DFT results

With DFT (r2SCAN), we obtain for ZnAlN (P1, No. 1) a volume of 12.1 Å³/atom. With DFT (r2SCAN), we obtain for AuAl (I41/amd, No. 141) a volume of 17.4 Å³/atom. With DFT (r2SCAN), we obtain for CuIr2O5 (Cmmm) a volume of 11.5 Å³/atom. Calculations on MgPd5P4 (P4/mbm, No. 127) with r²SCAN+rVV10 yield a volume of 15.6 Å³/atom. With vdW-DF-cx, we obtain for CoPt2Te4 (Fd-3m, No. 227) a volume of 23.2 Å³/atom. Calculations on Co4Si3 (P21) with DFT (r2SCAN) yield a volume of 10.7 Å³/atom. Calculations on TaNF2 (P-421m, No. 113) with r²SCAN+rVV10 yield a volume of 12.1 Å³/atom. With r²SCAN+rVV10, we obtain for SnMoN2 (P-6m2, No. 187) a volume of 12.7 Å³/atom. With DFT (r2SCAN), we obtain for Ti5FeSb6 (P-3m1, No. 164) a volume of 21.5 Å³/atom. Calculations on Mn3MoO6 (R-3, No. 148) with r²SCAN+U yield a volume of 11.8 Å³/atom. Experimentally, Co2FeIn (Fm-3m) has a volume of 11.67 Å³/atom (diffraction). Calculations on L21 Co2FeIn with DFT (r2SCAN) yield a volume of 13.1 Å³/atom. Calculations on Cr5Ge (I4/mmm, No. 139) with DFT (r2SCAN) yield a volume of 13.1 Å³/atom. As measured, NaI (Fm-3m) has a volume of 33.90 Å³/atom (diffraction). With DFT (r2SCAN), we obtain for NaI (P63/mmc) a volume of 33.7 Å³/atom. With DFT (r2SCAN), we obtain for Eu3Hf3Sb4 (C2/m, No. 12) a volume of 29.9 Å³/atom. Calculations on Fe3Ti2O8 (Cmc21, No. 36) with r²SCAN+U yield a volume of 11.0 Å³/atom. Calculations on Nb2VO5 (P1, No. 1) with r²SCAN+U yield a volume of 11.6 Å³/atom. With r²SCAN+rVV10, we obtain for LaMn2SnBi5 (P4/mmm) a volume of 28.1 Å³/atom. With DFT (r2SCAN), we obtain for InHf3N5 (C2/m, No. 12) a volume of 13.4 Å³/atom. Calculations on Ta4SnAs5 (P1, No. 1) with r²SCAN+rVV10 yield a volume of 18.7 Å³/atom. With DFT (r2SCAN), we obtain for Cu4O (Imma, No. 74) a volume of 11.0 Å³/atom. With r²SCAN+U, we obtain for Ni2InAlO5 (Pmma, No. 51) a volume of 10.6 Å³/atom. With r²SCAN+U, we obtain for NiTiSiO5 (Pnnm, No. 58) a volume of 12.1 Å³/atom. With DFT (r2SCAN), we obtain for PrPtSi (P-6m2) (no spin) a volume of 21.9 Å³/atom. Calculations on Y2NbO5 (Pnma, No. 62) with DFT (r2SCAN) yield a volume of 14.0 Å³/atom. Calculations on Bi2CdSe4 (R-3m, No. 166) with r²SCAN+rVV10 yield a volume of 27.2 Å³/atom. Calculations on SrHf2CoP4 (R3m, No. 160) with DFT (r2SCAN) yield a volume of 19.2 Å³/atom. Calculations on Sr2HfVC2N2 (P63/mmc, No. 194) with DFT (r2SCAN) yield a volume of 13.9 Å³/atom. Calculations on Ru2O3 (R-3c, No. 167) with DFT (r2SCAN) yield a volume of 10.5 Å³/atom. Calculations on Al6Ge (Cmcm, No. 63) with DFT (r2SCAN) yield a volume of 17.1 Å³/atom. Experimentally, Zr3O (R-3c) has a volume of 17.83 Å³/atom (diffraction). With DFT (r2SCAN), we obtain for Zr3O (R-3, No. 148) a volume of 18.0 Å³/atom. Calculations on NaCaCuCl4 (P4122) with DFT (r2SCAN) yield a volume of 23.6 Å³/atom. Experimentally, LaHg2 (P6/mmm) has a volume of 25.83 Å³/atom (diffraction). With DFT (r2SCAN), we obtain for LaHg2 (P63/mmc, No. 194) a volume of 25.9 Å³/atom.